Computed values

1. rhombohedral La3O3Se [#148]: r²SCAN+rVV10 atomic volume 21.7 Å³/atom
2. tetragonal barium hafnium oxide Ba2HfO4 [#139]: HSE06 theoretical direct band gap 5.07 eV, density ρ 7.36 g cm⁻³, ΔE vs. competing phases -11 meV atom⁻¹
3. orthorhombic lanthanum monosilicide [#63]: r²SCAN atomic volume 25.8 Å³/atom; vs expt.: LaSi (Pnma): volume = 25.16 Å³/atom (diffraction)
4. orthorhombic indium gallium aluminum oxide InGa2AlO6(120) slab [#33]: r²SCAN (remark: a learned potential puts a cut that couldn't be used 0.32 J/m² lower) semilocal IP 7.78 eV, semi-local DFT electron affinity (EA) 4.64 eV